BaCuAs in P-6m2, no. 187; HSE06 hybrid DFT (remark: without LO-TO splitting); maximum zone-center phonon frequency (no LO-TO splitting) 177 cm⁻¹
BaZrWO6 in P312; DFT (PBEsol) (remark: without LO-TO splitting); maximum zone-center phonon frequency (no LO-TO splitting) 774 cm⁻¹
In$_{3}$AlSb$_{4}$ in Pm, no. 6, in the Ga$_{3}$AlSb$_{4}$ lattice; r2SCAN meta-GGA (remark: without LO-TO splitting); maximum zone-center phonon frequency (no LO-TO splitting) 368 cm⁻¹
Mg$_{6}$GeO$_{8}$ in Fm-3m, no. 225; DFT (PBEsol) (remark: without LO-TO splitting); maximum zone-center phonon frequency (no LO-TO splitting) 602 cm⁻¹
Cu3Au-type HfPt$_{3}$, -1.5% (001) biaxial strain; r2SCAN meta-GGA (remark: without LO-TO splitting); maximum zone-center phonon frequency (no LO-TO splitting) 175 cm⁻¹
α-divanadium pentoxide in Pmmn, no. 59, -1.5% (100) biaxial strain; DFT (PBEsol) (remark: without LO-TO splitting); maximum zone-center phonon frequency (no LO-TO splitting) 1030 cm⁻¹; vs lab value: unstrained V2O5 (layered V2O5 (PDF 41-1426), Pmmn): highest zone-centre phonon = 996 cm⁻¹ (powder, operando Raman spectroscopy)
dilead trioxide (Pb$_{2}$O$_{3}$) in P2$_{1}$/c, no. 14, at p = 4 GPa; DFT (PBEsol) (remark: without LO-TO splitting); maximum zone-center phonon frequency (no LO-TO splitting) 572 cm⁻¹
Mg3Hg3Se5Te in P3m1, on the lattice of Cd3Hg3Se5Te; DFT (PBEsol) (remark: without LO-TO splitting); maximum zone-center phonon frequency (no LO-TO splitting) 282 cm⁻¹
RuAl7 in Pmmm; PET-OMAD-S (machine-learned potential) (remark: without LO-TO splitting); maximum zone-center phonon frequency (no LO-TO splitting) 422 cm⁻¹
BaCdO$_{2}$ in P3$_{1}$21, no. 152; HSE06 hybrid DFT (remark: without LO-TO splitting); maximum zone-center phonon frequency (no LO-TO splitting) 550 cm⁻¹
MoRu4Al3 in P4/mmm; HSE06 hybrid DFT (remark: without LO-TO splitting); maximum zone-center phonon frequency (no LO-TO splitting) 390 cm⁻¹
Ca$_{2}$PH in P-3m1, no. 164; PET-MAD-S 1.6 (machine-learned potential) (remark: without LO-TO splitting); maximum zone-center phonon frequency (no LO-TO splitting) 623 cm⁻¹
Zn4PbGeO8 in F-43m; DFT (PBEsol) (remark: without LO-TO splitting); maximum zone-center phonon frequency (no LO-TO splitting) 677 cm⁻¹
HfMoGe in Pnma, no. 62, -1% (010) biaxial strain; SevenNet-0 (machine-learned potential) (remark: without LO-TO splitting); maximum zone-center phonon frequency (no LO-TO splitting) 241 cm⁻¹
Ir4As4Se3S in R3; DFT (PBEsol) (remark: without LO-TO splitting); maximum zone-center phonon frequency (no LO-TO splitting) 347 cm⁻¹
In$_{3}$Al$_{2}$P$_{2}$As$_{3}$ in R3m, no. 160, +0.5% (0001) biaxial strain; PET-OMat-S+D3(BJ) (machine-learned potential) (remark: without LO-TO splitting); maximum zone-center phonon frequency (no LO-TO splitting) 435 cm⁻¹
Fe7Ga in I4/mmm; DFT (PBEsol) (remark: without LO-TO splitting); maximum zone-center phonon frequency (no LO-TO splitting) 301 cm⁻¹
Sr2BiSb2 in Immm; HSE06 hybrid DFT (remark: without LO-TO splitting); maximum zone-center phonon frequency (no LO-TO splitting) 140 cm⁻¹
SnBi$_{4}$O$_{7}$ in P-3m1, no. 164; r2SCAN+rVV10 (remark: without LO-TO splitting); maximum zone-center phonon frequency (no LO-TO splitting) 388 cm⁻¹
Ga$_{2}$Al$_{3}$PSb$_{4}$ in R3m, no. 160, shear strain of +3% between the [0001] and [11-20] directions; r2SCAN meta-GGA (remark: without LO-TO splitting); maximum zone-center phonon frequency (no LO-TO splitting) 419 cm⁻¹
WTiSiGe$_{3}$ in C2, no. 5; DFT (PBEsol) (remark: without LO-TO splitting); maximum zone-center phonon frequency (no LO-TO splitting) 353 cm⁻¹
Y$_{2}$SiMoO$_{8}$ in I-4, no. 82; HSE06 hybrid DFT (remark: without LO-TO splitting); maximum zone-center phonon frequency (no LO-TO splitting) 932 cm⁻¹
SrCu2SiS4 in I-42m, +3.6% biaxial strain in the (001) plane; r2SCAN meta-GGA (remark: without LO-TO splitting); maximum zone-center phonon frequency (no LO-TO splitting) 507 cm⁻¹
CuAgIn$_{2}$Se$_{2}$Te$_{2}$ in P1, no. 1; DFT (PBEsol) (remark: without LO-TO splitting); maximum zone-center phonon frequency (no LO-TO splitting) 201 cm⁻¹
caesium calcium iodide (CsCaI$_{3}$) in Cmcm, no. 63; HSE06 hybrid DFT (remark: without LO-TO splitting); maximum zone-center phonon frequency (no LO-TO splitting) 182 cm⁻¹
RbInSe in Cmcm, no. 63, ε = +2% along [010], all other strain components zero; DFT (PBEsol) (remark: without LO-TO splitting); maximum zone-center phonon frequency (no LO-TO splitting) 176 cm⁻¹
Pb3SnO in Pm-3m; HSE06 hybrid DFT (remark: without LO-TO splitting); maximum zone-center phonon frequency (no LO-TO splitting) 73 cm⁻¹
CsNaLi$_{2}$Se$_{2}$ in P4mm, no. 99; DFT (PBEsol) (remark: without LO-TO splitting); maximum zone-center phonon frequency (no LO-TO splitting) 403 cm⁻¹
TiAl3-type NbGa$_{3}$; r2SCAN meta-GGA (remark: without LO-TO splitting); maximum zone-center phonon frequency (no LO-TO splitting) 249 cm⁻¹
Sc$_{3}$SeP$_{2}$ in Immm, no. 71; r2SCAN meta-GGA (remark: without LO-TO splitting); maximum zone-center phonon frequency (no LO-TO splitting) 333 cm⁻¹
Sr$_{2}$Sc$_{2}$O$_{5}$ in C2/m, no. 12; PET-OMat-S (machine-learned potential) (remark: without LO-TO splitting); maximum zone-center phonon frequency (no LO-TO splitting) 548 cm⁻¹
MgSnO3 in P21/m, -2.4% uniaxial strain along [010], other dimensions held; HSE06 hybrid DFT (remark: without LO-TO splitting); maximum zone-center phonon frequency (no LO-TO splitting) 748 cm⁻¹